hexagonal SmY [#187], point defect V_Y (q = 0) (site 1 of 2), 32-atom cell by DFT (PBEsol) => net spin magnetization integrated over the cell 0.432 μ_B, largest local magnetic moment (spin contribution) 6.044 μ_B
RuWO5 [Amm2] by DFT (r2SCAN) => average DOS within approximately ±0.4 eV of the Fermi level 0.244 states/eV per atom
cubic Cs₂ReCl₆ (cesium hexachlororhenate) [#225], point defect Se_Cl, 1 in 24 by DFT (LDA) => net spin magnetization integrated over the cell 10.96 μ_B, largest local magnetic moment (spin contribution) 2.139 μ_B
(11-20)-oriented rhombohedral ordered Zn₀.₅Cd₀.₅Se surface [#160], 6.2 Å film by HSE06@PBE => calculated smallest direct gap 2.544 eV; vs observed: bulk Zn0.5Cd0.5Se (alloy, F-43m): band gap 2.1 eV (experimental value quoted from Adachi's 2009 compilation)
(110)-oriented zinc-blende gallium bismuthide surface, 9.0 Å film by vdW-DF-cx => electron affinity 3.8 eV
monoclinic Si₄C₃Ge [#6] by DFT (PBEsol) => a 5.406 Å, lattice constant b 3.187 Å, c lattice constant 5.787 Å, β angle of the conventional unit cell 90.32 deg
gamma-CuBr [F-43m], (110) surface, 11.8 Å film by revPBE+U (remark: doubtful: the cells may differ in a second way, such as a distortion that only some of them made, so their differences needn't come from the stated change) => electron affinity 3.9 eV
monoclinic GeSi₂O₆ [#5], point defect Bi_Si, 1 in 8 by DFT (r2SCAN) => calculated largest E_g near the Fermi energy 3.747 eV, calculated occupied-unoccupied gap 0.850 eV
(100)-oriented PbFCl-type BaFI surface, 6.9 Å film by HSE06@PBE => electron affinity 1.4 eV
PtS, (101) film, about 9 Å thick by DFT (PBEsol) => a 3.475 Å, lattice constant b 7.001 Å, average nearest-neighbor distance ⟨d_NN⟩ 2.261 Å, geometric thickness (center to center of the outermost atoms) 7.371 Å
CuAu-ordered Ga₀.₅Al₀.₅As, point defect Asᵢ (q = 0), 32-atom cell, from the pure elements by MACE-MPA-0+D3(BJ) (machine-learned potential) => ΔE_f 2.9 eV
orthorhombic ZrNb₂ [#69] by PET-OMAD-S (machine-learned potential) => Voigt–Reuss–Hill shear modulus 20.26 GPa, Young's modulus (Voigt–Reuss–Hill average) 57.46 GPa, Poisson's ratio (Voigt–Reuss–Hill average) 0.418, polycrystalline P-wave velocity 4.199 km s⁻¹, polycrystalline shear wave velocity 1.579 km s⁻¹, Debye temperature from elastic wave velocities 200.4 K
(11-20)-oriented hexagonal CoPd surface [#187], 7.9 Å film by DFT (PBEsol) => electron work function 4.7 eV
BaSrRuO4 [I4mm] by DFT (r2SCAN) => volume 14 Å^3/atom
CsCl-type ScCu by PET-OMAD-S (machine-learned potential) => B_0 90 GPa
rhombohedral Hf₂CO [#166] by optB86b-vdW => average DOS within approximately ±0.4 eV of the Fermi level 0.272 states/eV per atom
CuPt-ordered Ga2PAs [R3m], (11-20) surface, 8.0 Å film by RPBE => calculated smallest direct gap 1.774 eV; vs observed: GaP0.5As0.5 (alloy, F-43m): smallest direct gap 2.04 eV (polycrystal, 1e+17 carriers per cm³, 300 K, electroreflectance)
SnGeSSe [R3m] by PET-OMat-S (machine-learned potential) => B_0 34 GPa
cubic KIn₃ [#225] by TPSS => enthalpy of formation 0.0 eV/atom
(11-20)-oriented rhombohedral CoCu₃ surface [#166], 3.7 Å film by MACE-MPA-0 (machine-learned potential) => specific surface energy 1.8 J m-2
modderite (cobalt arsenide), (001) surface plane, 11.7 Å film by DFT (PBE) => specific surface energy 1.1 J m-2
CoAl6 [I4/mmm] by EAM (force field) => lowest zone-centre optic mode frequency (negative when imaginary) 72.41 cm⁻¹
corundum-type In2O3 [R-3c], (0001) surface, 9.7 Å film by DFT (PBEsol) => average nearest-neighbor distance ⟨d_NN⟩ 2.075 Å, slab thickness d between the centres of the outermost atoms 7.353 Å, shortest interatomic distance d_min 1.985 Å
WMoTe4 [Pmn21], sheet, 3 layers by optB86b-vdW (remark: doubtful) => electron work function 4.6 eV
(11-20)-oriented trigonal ordered Cd₀.₅Hg₀.₅Se₀.₂₅Te₀.₇₅ surface [#156], 9.1 Å film by DFT (PBEsol) => calculated E_g 1.0 eV
orthorhombic ZrSnS₄ [#74] by MACE-MPA-0+D3(BJ) (machine-learned potential) => lowest zone-centre optic mode frequency (negative when imaginary) 44.77 cm⁻¹
(110)-oriented tetragonal Hf₂TiCN₂ surface [#139], 8.9 Å film by DFT (PBE) => specific surface energy 1.4 J m-2
tetragonal ordered Sr₀.₂₅Ca₀.₂₅Ba₀.₅ZrO₃ [#139] by rigid-ion Morse (force field) => volume 14 Å^3/atom
vulcanite (CuTe) [Pmmn] by PBE+D3(BJ) => a 3.140 Å, lattice constant b 3.992 Å, c lattice constant 6.802 Å; vs observed: a = 3.154, b = 4.093, c = 6.962 Å (vulcanite, orthorhombic Pmmn, on the paper's own axes)
CdCl2-type NiCl2 [R-3m], sheet, 1 layer by rev-vdW-DF2 => average nearest-neighbor distance ⟨d_NN⟩ 2.384 Å, geometric thickness (center to center of the outermost atoms) 2.633 Å, a 3.443 Å
(100)-oriented orthorhombic ordered Ga₀.₂Al₀.₈Sb surface [#44], 8.7 Å film by DFT (PBE) => valence band maximum below the vacuum level 4.6 eV
Ga5AlP3As3 [P1] by PBE0@PBE => calculated largest E_g near the Fermi energy 2.620 eV, calculated occupied-unoccupied gap 2.620 eV